Simulation summary

Task: estimate the r2SCAN meta-GGA result for GdAl3C3 (P63/mmc).
Answer: average volume per atom 12.7 Å^3/atom

Task: estimate the r2SCAN meta-GGA result for V₄Y₃TbO₁₆ (C222).
Answer: average volume per atom 13.3 Å^3/atom

Task: estimate the r2SCAN meta-GGA result for RhGaMgO₄ (P4₁22).
Answer: average volume per atom 10.7 Å^3/atom

Task: estimate the r2SCAN meta-GGA result for IrRh₂Ta₃ (P4/mmm).
Answer: average volume per atom 15.7 Å^3/atom

Q: What does r2SCAN meta-GGA give for InCo₅Mg₂B₂ (P4/mbm)?
A: The average volume per atom is 11.5 Å^3/atom.

Task: estimate the r2SCAN meta-GGA result for Pt₆Mg₅Sb (Immm).
Answer: average volume per atom 16.0 Å^3/atom

Q: What does r2SCAN meta-GGA give for Al₃Hf₃N (Fd3̄m)?
A: The average volume per atom is 15.9 Å^3/atom.

Q: What does r²SCAN+rVV10 give for Mg2GeBr6 (P-31m)?
A: The average volume per atom is 27.5 Å^3/atom.

Task: estimate the r2SCAN meta-GGA result for AlNiHf (P6̄2m).
Answer: average volume per atom 15.4 Å^3/atom

Task: estimate the r²SCAN+rVV10 result for Ba2CuAuAs2 (P-6m2).
Answer: average volume per atom 26.0 Å^3/atom

Task: estimate the r2SCAN meta-GGA result for YMn2B2 (I4/mmm).
Answer: average volume per atom 12.4 Å^3/atom

Task: estimate the r2SCAN meta-GGA result for Sc4Ga6Al7 (Im-3m).
Answer: average volume per atom 17.4 Å^3/atom

Q: What does r2SCAN meta-GGA give for UNa₂O₂Se₂ (C2/m)?
A: The average volume per atom is 20.9 Å^3/atom.

Task: estimate the r²SCAN+rVV10 result for AgGd₂RbS₄ (Cmcm).
Answer: average volume per atom 24.8 Å^3/atom

Task: estimate the r2SCAN meta-GGA result for AuNaP (C2/m).
Answer: average volume per atom 21.6 Å^3/atom

Task: estimate the r2SCAN meta-GGA result for MoEuBa₂O₆ (Fm3̄m).
Answer: average volume per atom 15.4 Å^3/atom

Task: estimate the r2SCAN meta-GGA result for Sc2Ni2Ga (Cmmm).
Answer: average volume per atom 16.0 Å^3/atom

Task: estimate the r²SCAN+U result for MnGeO₃ (Pmma).
Answer: average volume per atom 10.3 Å^3/atom
Experimentally, MnGeO3 (Pbca) has a volume of 12.20 Å³/atom (diffraction).

Q: What does r2SCAN meta-GGA give for Ir₂Co (Pnma)?
A: The average volume per atom is 13.2 Å^3/atom.

Q: What does r2SCAN meta-GGA give for Sc6GaSn2 (P-62m)?
A: The average volume per atom is 23.1 Å^3/atom.

Task: estimate the r2SCAN meta-GGA result for BiCo₂Y₅ (I4/mcm).
Answer: average volume per atom 25.3 Å^3/atom

Q: What does r²SCAN+rVV10 give for C12H14N4O8P2 (P-1)?
A: The average volume per atom is 10.0 Å^3/atom.

Task: estimate the r2SCAN meta-GGA result for TiVMoMn (F-43m).
Answer: average volume per atom 14.4 Å^3/atom

Q: What does r2SCAN meta-GGA give for Pt₂Mg₂Y (Cmc2₁)?
A: The average volume per atom is 20.2 Å^3/atom.